crystal, space group, system, functional, V/N [Å³/atom], experiment
GeMgN2, "P3m1, trigonal", [0001] axis strained uniaxially by -2%, PBEsol, 11.8, -
ZrGe2, Fddd, -, r²SCAN+rVV10, 17.9, ZrGe2 (Cmcm): volume = 17.78 Å³/atom (diffraction)
zinc-blende SiGe, F-43m, +0.5% biaxial strain in the (111) plane, PBEsol, 21.4, -
Mo2NiRu, "Pmm2, orthorhombic", -, r²SCAN+SOC, 13.8, -
NbPdRu, "P6_3/mmc, hexagonal", -, HSE06, 15.2, -
AuInO2, "P6_3/mmc, hexagonal", -, SevenNet-0 (machine-learned potential), 15.4, -
Ca2O4Sn, "Pbam, orthorhombic", -, HSE06, 13.0, volume = 13.02 Å³/atom (diffraction)
CaMg5Se6, "C2/m, monoclinic", -, r2SCAN, 21.4, -
AgScTe2, "P-42_1m, tetragonal", -, r2SCAN, 26.9, -
tetragonal C2Sr, "I4/mmm, tetragonal", +2.4% equibiaxial strain in (110), vdW-DF-cx, 19.6, unstrained C2Sr (I4/mmm): volume = 19.09 Å³/atom (diffraction)
SnGe, P-3m1, -, GFN1-xTB (tight binding), 28.5, -
Hf4IrAg, P4/mmm, -, mBEEF, 19.1, -
MoO6Ra2Y, "Fm-3m, cubic", -, r²SCAN+rVV10, 15.1, -
CGe8Si, "Imm2, orthorhombic", -2.4% equibiaxial strain in (001), PBEsol, 19.5, -
CaLa2Ir, R3m, at 4 GPa, AM05, 31.5, -
CK4N4Si, "C2/m, monoclinic", -, rMS-RPBEl, 22.2, -
Ca2AlTaO6, Fm-3m, -, SevenNet-l3i5 (machine-learned potential), 11.6, -
HfMgO5Si, "Cc, monoclinic", -, PBEsol, 12.2, -
Au2BaTe4Ti, "I222, orthorhombic", -, r2SCAN, 34.0, -
SSc2, "P6_3mc, hexagonal", -, LDA, 19.4, -
Co4Ga3Mn, "R-3m, rhombohedral", -3.6% equibiaxial strain in (0001), PBEsol, 10.9, -
GaIr2Ta, "I4/mmm, tetragonal", -, PBEsol, 14.8, -
CuAu-I ordered As2GaIn, -, [001] axis strained uniaxially by +2%, SCAN+rVV10, 25.4, -
h-BN, -, -, r²SCAN+rVV10, 8.8, volume = 9.04 Å³/atom (diffraction)
IrGe, Pnma, -, PET-OMat-S (machine-learned potential), 16.0, volume = 15.37 Å³/atom (diffraction)
rock-salt BaO, "Fm-3m, cubic", -1% equibiaxial strain in (001), PET-OMat-S (machine-learned potential), 21.8, -
P2TaV3, "I4mm, tetragonal", -, HSE06, 13.2, -
Na3SSe3Ta, "R3m, rhombohedral", -, PET-OMAD-S+D3(BJ) (machine-learned potential), 40.0, -
AsGa3InNP2, "Pmm2, orthorhombic", +1.5% equibiaxial strain in (001), PBEsol, 19.6, -
AgGaY2, "P4/mmm, tetragonal", -, MACE-MPA-0 (machine-learned potential), 23.6, -
Sr2IrPtGe6, Amm2, -, SG4, 20.0, -
PbS2Se2Si, "C2, monoclinic", -, r2SCAN, 28.6, -